PtPBr (P3m1, #156), free-standing 2D crystal, 2 layers thick by PBE+D3(BJ) -> cleavage energy 0.40 J/m²
NiAs-type nickel antimonide, (10-10) surface, film thickness 10.3 Å by DFT (PBE) -> surface energy 0.79 J/m²
AuSn (Cmcm), neutral Au vacancy, under -1.5% of biaxial strain in the (11-20) plane, 32-atom cell, Sn-rich by PET-OMat-S (machine-learned potential) -> defect formation energy 0.18 eV
Pt3Pd2 (R-3m), (10-11) surface, 4.8 Å film by DFT (PBEsol) -> work function 5.57 eV
silver subfluoride (Ag₂F), (11-20) surface, film thickness 4.6 Å by DFT (PBE) -> density of states within about 0.2 eV of the Fermi level 0.241 states/eV per atom
rock-salt tin selenide by DFT (PBE) (remark: doubtful) -> shear modulus (Hill average) 28.38 GPa, Young's modulus (Hill average) 71.64 GPa, elastic constant C11 122.8 GPa, elastic constant C12 13.90 GPa, elastic constant C44 17.77 GPa, Poisson's ratio (Hill average) 0.262 [observed: SnSe (Pnma): Young's modulus = 26.4 GPa (ultrasonic pulse echo); SnSe (α, Pnma): shear modulus = 16 GPa, Poisson's ratio = 0.22]
Ge₃As₄ (P-43m, #215), Vac_{As}×, periodic cell with 28 atoms by DFT-LDA -> calculated gap between filled and empty levels 0.000 eV
barium metaniobate (BaNb₂O₆) (P-31m, #162) by r2SCAN meta-GGA -> bulk modulus 94 GPa
vacancy-ordered double perovskite rubidium hexachloropalladate by PET-OMAD-S (machine-learned potential) -> volume 26.7 Å³ per atom [observed: volume = 27.69 Å³/atom (diffraction)]
θ-tantalum nitride, (11-20) surface, film thickness 4.4 Å by DFT (PBE) -> work function 4.17 eV [observed: TaN (phase not stated): work function = 4.3 eV (film, approximate, gate metal)]
Pt₄GeSi₃ (Pm, #6) by DFT (PBE) -> lattice constant a 5.707 Å, lattice constant b 3.657 Å, lattice constant c 6.044 Å
GaAl5P2As4 (Cm) by HSE06@PBE -> calculated band gap 2.09 eV
L10 NiPt, (110) surface, film thickness 5.8 Å by DFT (PBE) (remark: doubtful) -> density of states within about 0.2 eV of the Fermi level 1.725 states/eV per atom
MgHg₂S₂Se (P3m1, #156), (11-20) surface, film thickness 6.3 Å by DFT (PBEsol) -> electron affinity 4.29 eV
hafnium tin sulfide HfSnS₄ (Imma, #74) by DFT (PBE) -> shear modulus (Hill average) 24.21 GPa, Young's modulus (Hill average) 60.02 GPa
MgF2 (Imma), Cu substituting for Mg, 1 in 8 by DFT (PBE) -> substitution energy 6.31 eV
Al3PSbAs (Cm) by r2SCAN meta-GGA -> energy of formation -0.49 eV per atom
SnSiGe₂ (P-4m2, #115) by r2SCAN meta-GGA -> density 4.894 g/cm³, mean distance to the nearest neighbour 2.486 Å, mean distance from Si to its 4 nearest neighbours 2.445 Å, mean distance from Sn to its 4 nearest neighbours 2.609 Å
tantalum niobium vanadium nitride Ta₃Nb₂VN₆ (P321, #150) by PET-OMAD-S (machine-learned potential) -> bulk modulus 286 GPa
cubic barium chloride, K_{Ba}, dopant: K, 25% by HSE06 hybrid DFT -> calculated widest gap near the Fermi level 6.213 eV, calculated gap between filled and empty levels 0.000 eV, net spin moment of the cell 1 μB, largest spin moment on one atom 0.125 μB
SnSi₇C₈ (R3m, #160) by DFT (PBEsol) -> calculated widest gap near the Fermi level 0.504 eV, calculated gap between filled and empty levels 0.504 eV
ferroelectric lithium tantalate (R3c, #161), (11-20) surface, film thickness 7.8 Å by DFT (PBE) -> electron affinity 3.87 eV
TaTi3Si3Ge (Pmm2), In substituting for Ge, 1 in 4 by DFT-LDA -> density of states within about 0.4 eV of the Fermi level 0.610 states/eV per atom
tapiolite iron(II) tantalate by DFT (PBEsol) -> net moment 0.44 μB per atom